Within r2SCAN, Cs2PbHgF6 [Fm-3m] is found to have an ε_elec from r2SCAN of 2.97.
Within r2SCAN, calcium dichloride [P-62m] is found to have an ε_elec from r2SCAN of 3.32.
Within r2SCAN, bismuth(III) fluoride [R-3] is found to have an ε_elec from r2SCAN of 2.25.
Within r2SCAN, Rb2SnO2F2 [I4/mmm] is found to have an ε_elec from r2SCAN of 2.84.
Within r2SCAN, LuBiWO6 [Cc] is found to have an ε_elec from r2SCAN of 4.93.
Within r2SCAN, KSbS2 [C2/c] is found to have an ε_elec from r2SCAN of 5.05.
Within r2SCAN, MgBe2H6 [C2] is found to have an ε_elec from r2SCAN of 3.03.
sodium nitrite [P-421m] was studied in r2SCAN, where its ε_elec from r2SCAN equals 2.02.
Within r2SCAN, KZnP [P63/mmc] is found to have an ε_elec from r2SCAN of 7.02.
Within r2SCAN, CsLiSnAs2 [I-4m2] is found to have an ε_elec from r2SCAN of 9.03.
Within r2SCAN, BiTaO4 [Cmc21] is found to have an ε_elec from r2SCAN of 5.41.
Within r2SCAN, NaLuW [P-3m1] is found to have an ε_elec from r2SCAN of 3.00.
Be2BCN [P63/mmc] was studied in r2SCAN, where its ε_elec from r2SCAN equals 5.66.
Within r2SCAN, Cs2P4O11 [C2] is found to have an ε_elec from r2SCAN of 2.18.
alpha-potassium aluminium hydride was studied in r2SCAN, where its ε_elec from r2SCAN equals 2.59.
dirubidium peroxide [Immm] was studied in r2SCAN, where its ε_elec from r2SCAN equals 2.59.
LaAlCO [P4/nmm] was studied in r2SCAN, where its ε_elec from r2SCAN equals 7.34.
Within r2SCAN, KInS2 [R-3m] is found to have an ε_elec from r2SCAN of 5.02.
Within r2SCAN, Rb2LiYP2 [P-4m2] is found to have an ε_elec from r2SCAN of 5.38.
tetrarooseveltite (bismuth orthoarsenate) was studied in r2SCAN, where its ε_elec from r2SCAN equals 4.98.
K2Tl4(CO3)3 [Cm] was studied in r2SCAN, where its ε_elec from r2SCAN equals 3.27.
cubic perovskite CsHgF3 was studied in r2SCAN, where its ε_elec from r2SCAN equals 2.96.
K3HgCl3 [Pm-3m] was studied in r2SCAN, where its ε_elec from r2SCAN equals 2.56.
Within r2SCAN, chalcopyrite-type CuPN2 is found to have an ε_elec from r2SCAN of 6.01.
Within r2SCAN, SrThF6 [P-6] is found to have an ε_elec from r2SCAN of 2.25.
Within r2SCAN, Li2BaGeS4 [I-42m] is found to have an ε_elec from r2SCAN of 4.48.
Experimentally, ZnIn2Se4 (I-4) has an electronic permittivity of 6.84 (film, nanostructure, transmittance and reflectance). defect stannite zinc indium selenide [I-42m] was studied in r2SCAN, where its ε_elec from r2SCAN equals 6.86.
La3SbTe3 [R3c] was studied in r2SCAN, where its ε_elec from r2SCAN equals 13.07.
NaGa(CO3)(OH)2 [Imma] was studied in r2SCAN, where its ε_elec from r2SCAN equals 2.52.
lithium niobite (LiNbO2) was studied in r2SCAN, where its ε_elec from r2SCAN equals 8.22.
double perovskite tricalcium tellurate was studied in r2SCAN, where its ε_elec from r2SCAN equals 3.43.
Within r2SCAN, barium disulfide [C2/c] is found to have an ε_elec from r2SCAN of 4.61.